Calculated properties

According to DFT-PBE, GeO2 [C2221] has a conduction-band effective mass of 0.50 m_e.
According to MACE-MPA-0+D3(BJ) (machine-learned potential), InGaSe2 [P-6m2] has a Hill shear modulus of 17.75 GPa, a modulus of elasticity (Hill average) of 44.73 GPa, a second-order elastic constant C11 of 75.94 GPa, a second-order elastic constant C12 of 28.36 GPa, a second-order elastic constant C13 of 10.94 GPa and a second-order elastic constant C33 of 44.00 GPa.
At the DFT-r2SCAN level, HgSnSeTe [P4/mmm] shows an average DOS within approximately ±0.2 eV of the Fermi level of 0.354 states/eV per atom and a mean Fermi speed of 6.894 10⁵ m/s.
At the DFT-PBEsol level, Ta2NbN3 [P3] shows a formation enthalpy of -1.37 eV per atom.
At the GFN1-xTB (tight binding) level, Al4P3As [Amm2] ((001) in-plane biaxial strain of +2%) shows a total energy per atom referenced to zero strain of 4.922 meV atom⁻¹ and an average in-plane stress (tensile positive) of 1.772 GPa.
At the GW (G₀W₀@PBE) level, cubic SrTiO3 ((001) in-plane biaxial strain of +1.5%, no out-of-plane cell relaxation) shows a computed VBM–CBM gap of 3.18 eV. When unstrained SrTiO3 (Pm-3m) is measured, the band gap is 3.2 eV (powder, photoelectrochemical photocurrent spectrum).
According to DFT-PBEsol, SrGa2 [P6/mmm] (+1.6% uniaxial strain along [1-100], other dimensions held) has a mean NN distance of 2.816 Å, a minimum first-shell distance around Ga of 2.507 Å and a d_max from Ga to its first coordination shell of 2.521 Å.
At the SevenNet-l3i5 (machine-learned potential) level, Pb2ZrSnO6 [R3m] shows a cell volume per atom of 14.8 A^3/atom.
At the DFT-PBEsol level, AlGaO3 [R3c] ((11-20) in-plane biaxial strain of +1%) shows a relative change in the (11-20) interplanar spacing of -0.677 %.
At the DFT-PBEsol level, AgGaSn [I4mm] (-1% biaxial strain in the (001) plane) shows an a of 3.101 Å, a length of lattice vector c of 12.33 Å, a mass density of 8.296 g cm⁻³, a mean NN distance of 2.884 Å, a minimum first-shell distance around Ga of 2.792 Å and a d_max from Ga to its first coordination shell of 3.172 Å.
At the HSE06@PBE level, W3MoSe4Te4 [Pm] (+1.2% [100] uniaxial strain) shows a computed VBM–CBM gap of 1.27 eV.
According to DFT-PBE, Ag3Mo [Fm-3m] (remark: not the ground state) has an average DOS within approximately ±0.2 eV of the Fermi level of 1.237 states/eV per atom, a mean Fermi speed of 1.574 10⁵ m/s, an electron spin polarization in an energy window around EF of 60.40 %, a second-order elastic constant C11 of 115.9 GPa, a second-order elastic constant C12 of 125.7 GPa and a second-order elastic constant C44 of 81.10 GPa.
According to TPSS, Ba2SnTiO6 [P4/mmm] ((001) in-plane biaxial strain of -2%) has a conduction-band effective mass of 0.66 m_e.
At the DFT (LDA) level, V2AlC MAX phase (+2.4% [11-20] uniaxial strain, lateral dimensions fixed) shows an average DOS within approximately ±0.2 eV of the Fermi level of 0.554 states/eV per atom, a total energy per atom referenced to zero strain of 7.226 meV atom⁻¹ and a stress along the uniaxial loading direction (positive for tension) of 8.360 GPa.
At the DFT-PBEsol level, a sheet of In2TeSe shows a computed VBM–CBM gap of 1.14 eV.
According to SevenNet-l3i5 (machine-learned potential), PbSi2Ge3 [I-4m2] has a cell volume per atom of 25.3 A^3/atom.
According to GFN1-xTB (tight binding), WMoSe4 [Pmma] ((100) in-plane biaxial strain of +2%) has a cell volume per atom of 20.0 A^3/atom.
According to DFT-PBE, RbCa4AsO3 [P-6m2] (+0.8% [0001] uniaxial strain) has an a of 7.424 Å, a length of lattice vector c of 4.754 Å, a mass density of 2.699 g cm⁻³, a mean NN distance of 2.400 Å, a minimum first-shell distance around O of 2.189 Å and a d_max from O to its first coordination shell of 2.240 Å.
According to DFT-PBEsol, rutile VO2 ((110) in-plane biaxial strain of -2.4%) has an average DOS within approximately ±0.2 eV of the Fermi level of 0.531 states/eV per atom, an electron spin polarization in an energy window around EF of 59.43 %, a largest atomic spin magnetic moment of 0.733 μ_B and an average in-plane stress (tensile positive) of -16.34 GPa.
At the LAK level, Sb [Pm-3m] (pressure: 2 GPa) shows a cell volume per atom of 30.5 A^3/atom. Measurements on Sb (Pm-3m) at ambient pressure find a volume of 31.55 Å³/atom (diffraction).
According to DFT-PBEsol, KAlRu2O6 [Imm2] (+1% biaxial strain in the (001) plane) has a computed VBM–CBM gap of 0.00 eV.
At the PET-OMat-S (machine-learned potential) level, TaSi4C5 [R3m] shows a B0 of 201 GPa.
At the DFT-PBE level, rock salt NiO (remark: not the ground state; doubtful) shows an average DOS within approximately ±0.2 eV of the Fermi level of 0.562 states/eV per atom, an electron spin polarization in an energy window around EF of 8.41 %, a modulus of elasticity (Hill average) of 138.8 GPa, a second-order elastic constant C11 of 224.6 GPa, a second-order elastic constant C12 of 141.8 GPa and a Poisson's ratio from the Hill-averaged bulk and shear moduli of 0.363. Experiment gives it a Young's modulus of 231.9 GPa (single crystal, 298 K), a C11 of 270 GPa, a C12 of 125 GPa (NaCl-type, 296 K) and a Poisson's ratio of 0.28 (single crystal, 298 K).
At the BLYP level, cubic perovskite CaTiO3 (pressure: 8 GPa) shows a lowest ω_opt(Γ) (< 0 if imaginary) of -104.6 cm-1.